First-principles data

We ran PBEsol+D3(BJ) on CdAs2 [I4122] (+2% biaxial strain in the (001) plane) and found that its atomic volume is 23.8 Å3/atom.
We ran DFT (PBEsol) on ZrV3Si2Ge2 [Pm] and found that its atomic volume is 14.7 Å3/atom.
We ran r2SCAN+D3(BJ)-ATM on Cs3As [Fm-3m] (at 2 GPa) and found that its atomic volume is 38.1 Å3/atom. When Cs3As (P63cm) at ambient pressure is measured, the volume is 46.77 Å³/atom (293 K, diffraction).
We ran DFT (PBE) on Sc2In [P63/mmc] and found that its atomic volume is 23.3 Å3/atom.
We ran PET-MAD-S 1.6 (machine-learned potential) on zinc-blende GaSb [F-43m] (+0.75% uniaxial strain along [110]) and found that its atomic volume is 29.0 Å3/atom.
We ran DFT (PBEsol) on LaSb2 [Cmce] and found that its atomic volume is 29.5 Å3/atom.
We ran DFT (PBEsol) on MgCd3S2Se2 [P3m1] and found that its atomic volume is 25.9 Å3/atom.
When BaCa2Sb2 [Cmc21] is calculated with PET-OMat-S (machine-learned potential), the atomic volume is 37.1 Å3/atom.
When CdZnTe2 [P-4m2] is calculated with MS2, the atomic volume is 30.9 Å3/atom.
When NiIn3 [P4/mmm] is calculated with MACE-MPA-0 (machine-learned potential), the atomic volume is 21.5 Å3/atom.
When Nd2FeNi2Ge5 [Ibam] is calculated with DFT (PBE), the atomic volume is 17.4 Å3/atom.
When Mg2ZnO3 [I4/mmm] (-1.6% biaxial strain in the (001) plane) is calculated with DFT (PBEsol), the atomic volume is 9.3 Å3/atom.
When SrLaFeTiO6 [F-43m] (-0.75% uniaxial strain along [111]) is calculated with CHGNet 0.3.0 (machine-learned potential), the atomic volume is 12.3 Å3/atom.
When In3Bi [Fm-3m] is calculated with PET-MAD-S 1.6 (machine-learned potential), the atomic volume is 28.1 Å3/atom.
When Mn3Ir [P63/mmc] (+0.8% biaxial strain in the (10-10) plane) is calculated with PET-OMAD-S (machine-learned potential), the atomic volume is 11.4 Å3/atom.
When Ti2GeSi3 [C222] is calculated with r2SCAN meta-GGA, the atomic volume is 14.4 Å3/atom.
We ran PBE+rVV10L on PbHfO3 [P4mm] and found that its atomic volume is 14.3 Å3/atom. Experiment gives PbHfO3 (Pbam) a volume of 13.97 Å³/atom (diffraction).
When Bi2RuFeO6 [R3] is calculated with DFT (PBE), the atomic volume is 12.8 Å3/atom.
We ran PET-OMat-S (machine-learned potential) on TiVO3 [R3c] (at 5 GPa) and found that its atomic volume is 10.6 Å3/atom.
When anhydrite (CaSO4) (-1.6% biaxial strain in the (001) plane) is calculated with r2SCAN meta-GGA, the atomic volume is 12.3 Å3/atom. Experiment gives unstrained CaSO4 (Cmcm) a volume of 12.72 Å³/atom (diffraction).
When Ge2SiN4 [P21/m] (-1.6% biaxial strain in the (010) plane) is calculated with DFT (PBE), the atomic volume is 11.8 Å3/atom.
When Ga2BAs2Sb [Cm] is calculated with DFT (PBE), the atomic volume is 21.9 Å3/atom.
We ran PET-OMat-S (machine-learned potential) on W7Nb [P-4m2] (+0.8% uniaxial strain along [100]) and found that its atomic volume is 16.8 Å3/atom.
We ran PET-MAD-S 1.6 (machine-learned potential) on CrB-type YGe and found that its atomic volume is 22.9 Å3/atom.
When V3B4 [Immm] (+1.6% biaxial strain in the (001) plane) is calculated with DFT-LDA, the atomic volume is 8.3 Å3/atom. In the lab, unstrained V3B4 (Immm) shows a volume of 8.52 Å³/atom (diffraction).
We ran PET-OMat-S (machine-learned potential) on CuCoNi [I4mm] and found that its atomic volume is 11.1 Å3/atom.
When YPbPS [P4/mmm] (-3% biaxial strain in the (001) plane) is calculated with PW91, the atomic volume is 23.3 Å3/atom.
When NaCl-type SrSe is calculated with DFT (PBEsol), the atomic volume is 29.7 Å3/atom. When it is measured, the volume is 30.23 Å³/atom (diffraction).
When Cd2SiO4 [I4/mmm] is calculated with DFT-LDA, the atomic volume is 10.2 Å3/atom.
We ran PET-OMAD-S (machine-learned potential) on AlZrCN [P4/mmm] and found that its atomic volume is 11.1 Å3/atom.
When PtCoNiSi6 [I4mm] (at 6 GPa) is calculated with MACE-MPA-0 (machine-learned potential), the atomic volume is 13.7 Å3/atom.
When Fe3Co5 [Pmm2] (+0.8% biaxial strain in the (010) plane) is calculated with MEAM (force field), the atomic volume is 11.5 Å3/atom.